Simulation summary

Sr2MnCoO6 (P4/mmm, #123)
functional: MACE-MPA-0 (machine-learned potential)
lowest q = 0 optical phonon frequency ν_opt (minus sign if imaginary): -141.8 cm-1

Sn5Ge3O8 (Cm)
functional: HSE06
calculated lowest direct band-gap energy E_dir: 2.244 eV

HgZn3Se2Te2 (Pmm2, #25), +0.5% uniaxial strain parallel to [100]
functional: PET-MAD-S 1.6+D3(BJ) (machine-learned potential)
remark: without LO-TO splitting
maximum zone-center phonon frequency (no LO-TO splitting): 215 cm-1

Al4PAs2Sb (Pmm2), +1% uniaxial strain along [001]
functional: HSE06@PBE
calculated lowest direct band-gap energy E_dir: 1.628 eV

LaCrGe3 (P63/mmc), +3% uniaxial strain along [11-20]
functional: PBE
DOS within ~0.2 eV of E_F: 0.392 states/eV per atom
spin polarisation of the electronic states near the Fermi level: -36.16 %
maximum local spin moment: 1.585 μ_B
strain energy E_s: 8.534 meV atom⁻¹
tension-positive uniaxial stress: 4.775 GPa
experiment: unstrained LaCrGe3 (hexagonal perovskite, P63/mmc): ordered moment = 1.4 μB (for Cr, 5 K, neutron powder diffraction)

Mo2Se3Te (P3m1), +1.6% biaxial strain in the (0001) plane
functional: rev-vdW-DF2
average electron effective mass: 0.70 m_0

K6CoO4 (P63mc, #186)
functional: r2SCAN
maximum local spin moment: 2.550 μ_B

Sr2CuCoO6 (P4/mmm)
functional: PBEsol
crystal density: 5.923 g/cm³
mean NN distance: 2.032 Å
lattice parameter a: 3.812 Å
lattice constant c: 7.597 Å
average distance from the Cu site to its 6 nearest neighbors: 1.929 Å

SrCd2Si2 (P-3m1, #164), at the lattice parameters of SrAl2Si2
functional: r2SCAN
DOS within ~0.2 eV of E_F: 0.554 states/eV per atom

TlMnHfF7 (Cmcm, #63)
functional: PBE+U
E_form: -3.44 eV atom⁻¹

KLiS (P63/mmc, #194)
functional: PET-OMAD-S+D3(BJ) (machine-learned potential)
bulk modulus B_0: 33 GPa

Re4STe7 (Cm, #8)
functional: rev-vdW-DF2
average distance from the Re site to its 6 nearest neighbors: 2.699 Å

Mn2FeO6, 2D sheet
functional: PBEsol
remark: not the ground state
DOS within ~0.2 eV of E_F: 0.599 states/eV per atom
spin polarisation of the electronic states near the Fermi level: -99.98 %
maximum local spin moment: 2.736 μ_B

In2Al2P3As (Pm, #6), at the lattice parameters of In2Al2P3Sb
functional: PBEsol
calculated band gap: 0.75 eV

GaIn3O6 (Cm)
functional: MACE-MPA-0 (machine-learned potential)
atomic volume: 13.0 Å³ per atom

NbSeTe (P3m1)
functional: PBE+D3(BJ)
E_form: -0.63 eV atom⁻¹